{"formula": "SiO2", "sg": "Ia-3d", "case": "+1.5% biaxial strain in the (111) plane", "xc": "GGA-PBEsol", "unit cell dimension a [Å]": 13.64, "density ρ [g/cm³]": 1.888, "average nearest-neighbour interatomic distance [Å]": 1.622, "shortest O–X distance (X in the first shell) [Å]": 1.618, "maximum distance from O to its first-shell neighbors [Å]": 1.628, "strain component in the direction normal to (111) [%]": -1.616, "experiment": "unstrained SiO2 (amorphous, fused quartz fiber): density = 2.2 g/cm³"}
{"formula": "BaMg5Ga2", "sg": "No. 71", "xc": "GGA-PBEsol", "unit cell dimension a [Å]": 4.476, "cell length b [Å]": 8.147, "lattice parameter c [Å]": 10.74, "density ρ [g/cm³]": 3.376, "average nearest-neighbour interatomic distance [Å]": 2.832}
{"formula": "Ba2SrTi3O9", "sg": "No. 8", "xc": "SevenNet-l3i5 (machine-learned potential)", "lowest q = 0 optical phonon frequency ν_opt (minus sign if imaginary) [cm⁻¹]": 68.04}
{"formula": "Sr2Sc2O5", "sg": "P4/mmm", "case": "on the lattice of Sr2Lu2O5", "xc": "HISS", "remark": "doubtful", "hole conductivity effective mass (directional harmonic mean) [m_e]": 1.185}
{"formula": "Nb5Sn", "sg": "No. 65", "xc": "BEEF-vdW", "volume [Å³/atom]": 18.7}
{"formula": "BaHgCu2P2", "sg": "No. 164", "xc": "r2SCAN meta-GGA", "density ρ [g/cm³]": 7.385, "average nearest-neighbour interatomic distance [Å]": 2.604, "unit cell dimension a [Å]": 4.105, "lattice parameter c [Å]": 8.119, "avg. NN distance at the Hg site (12 neighbors) [Å]": 2.917}
{"formula": "wurtzite cadmium(II) telluride", "case": "+1.6% equibiaxial strain in (10-10), other strain components zero", "xc": "GGA-PBEsol", "CBM effective mass [m_e]": 0.05, "experiment": "unstrained CdTe (F-43m): electron mass = 0.096 m_e (298 K, density-of-states)"}
{"formula": "C3H3IN2O3", "sg": "No. 11", "case": "pressure: 4.5 GPa", "xc": "MACE-MPA-0+D3(BJ) (machine-learned potential)", "remark": "without LO-TO splitting", "highest-frequency Γ mode without LO–TO splitting [cm⁻¹]": 3086}
{"formula": "PdAl2", "sg": "No. 225", "case": "pressure: 8 GPa", "xc": "r2SCAN+D3(BJ)-ATM", "volume [Å³/atom]": 16.0}
{"formula": "Ca2Al3Ga5", "sg": "Amm2", "case": "+2% biaxial strain in the (010) plane", "xc": "HSE06 hybrid DFT", "density of electronic states g(E) within roughly 0.2 eV on either side of the Fermi level [states/eV per atom]": 0.189}
{"formula": "Ca4N2Se", "sg": "No. 63", "xc": "r2SCAN meta-GGA", "unit cell dimension a [Å]": 3.734, "cell length b [Å]": 12.25, "lattice parameter c [Å]": 12.15, "density ρ [g/cm³]": 3.195, "average nearest-neighbour interatomic distance [Å]": 2.490}
{"formula": "ScCo2Sn", "sg": "No. 221", "xc": "DFT-LDA", "net magnetization [Bohr magnetons per atom]": 0.19, "experiment": "ScCo2Sn (Fm-3m): saturation moment per atom = 0.255 μB (at 4.2 or 5 K)"}
{"formula": "TiSiGe", "sg": "P2/c", "case": "-4.5% biaxial strain in the (010) plane", "xc": "PET-OMAD-S (machine-learned potential)", "volume [Å³/atom]": 13.6}
{"formula": "ZnBi2S4", "sg": "No. 164", "xc": "rev-vdW-DF2", "remark": "doubtful: the gap is so narrow that the bands may be crossed or inverted", "computed minimum vertical band gap [eV]": 0.472}
{"formula": "Ta2Se", "sg": "No. 129", "case": "-2% (001) biaxial strain", "xc": "rVV10", "remark": "doubtful", "strain energy per atom [meV/atom]": 14.60}
{"formula": "TiPt2Al5", "sg": "No. 139", "xc": "GGA-PBEsol", "computed bandgap [eV]": 0.00}
{"formula": "LiMgFeO3", "sg": "No. 44", "case": "uniaxial [001] strain of -1.5%", "xc": "rigid-ion Morse (force field)", "strain energy per atom [meV/atom]": 1.527, "uniaxial tensile stress (negative in compression) [GPa]": -3.753}
{"formula": "ordered Ge0.6Si0.4", "sg": "No. 74", "xc": "LAK", "computed bandgap [eV]": 0.99, "experiment": "Ge0.6Si0.4 (alloy, amorphous): optical gap = 1.41 eV (film, hydrogenated alloy)"}
{"formula": "PtSCl2", "sg": "No. 2", "case": "+2.4% (100) biaxial strain", "xc": "r2SCAN+rVV10", "volume [Å³/atom]": 23.1}
{"formula": "Ag2ScAlSTe3", "sg": "No. 1", "xc": "GGA-PBEsol", "volume [Å³/atom]": 28.4}
{"formula": "C18H16O4S2", "sg": "No. 14", "xc": "HSE06+D3", "remark": "doubtful", "hole conductivity effective mass (directional harmonic mean) [m_e]": 4.397}
{"formula": "Rb2Ag2HfSe4", "sg": "No. 21", "xc": "TPSSh", "computed minimum vertical band gap [eV]": 2.831}
{"formula": "hcp nickel", "sg": "No. 194", "case": "-3% (10-10) biaxial strain", "xc": "DFT-LDA", "volume [Å³/atom]": 9.8, "experiment": "unstrained Ni (Fm-3m): volume = 10.94 Å³/atom (diffraction)"}
{"formula": "Sc2Ru3Co", "sg": "R-3m", "case": "-1% uniaxial strain along [0001]", "xc": "HSE06 hybrid DFT", "density of electronic states g(E) within roughly 0.2 eV on either side of the Fermi level [states/eV per atom]": 0.430, "near-E_F spin polarization [%]": -19.52, "maximum local spin moment [μB]": 1.861}
{"formula": "Nb4VC3", "sg": "No. 194", "xc": "GGA-PBEsol", "volume [Å³/atom]": 12.6}
{"formula": "Tl2TeO4", "sg": "No. 139", "xc": "SevenNet-0 (machine-learned potential)", "remark": "doubtful: it relaxed to a cell whose proportions differ from the given one's by over 8%; without LO-TO splitting", "highest-frequency Γ mode without LO–TO splitting [cm⁻¹]": 639}
{"formula": "Cr5Re2", "sg": "No. 139", "xc": "vdW-DF2", "density of electronic states g(E) within roughly 0.2 eV on either side of the Fermi level [states/eV per atom]": 1.021}
{"formula": "Nb2Fe3Sn2", "sg": "No. 160", "xc": "WC", "hole conductivity effective mass (directional harmonic mean) [m_e]": 1.143}
{"formula": "AgCdSbSe2", "sg": "No. 11", "xc": "GGA-PBEsol", "average nearest-neighbour interatomic distance [Å]": 2.609, "cell length b [Å]": 5.509, "lattice parameter c [Å]": 7.426, "conventional unit-cell parameter β [degrees]": 102.4, "avg. NN distance at the Cd site (5 neighbors) [Å]": 2.888}
{"formula": "KBe2BO3F2", "sg": "No. 167", "xc": "r2SCAN meta-GGA", "heat of formation [eV per atom]": -3.07}
{"formula": "TlKIn2O2", "sg": "No. 8", "case": "pressure: 4 GPa", "xc": "GGA-PBEsol", "density of electronic states g(E) within roughly 0.2 eV on either side of the Fermi level [states/eV per atom]": 0.124}
{"formula": "Fe2Ga2O5", "sg": "No. 164", "case": "ferromagnetically ordered", "xc": "HSE06 hybrid DFT", "computed bandgap [eV]": 0.00}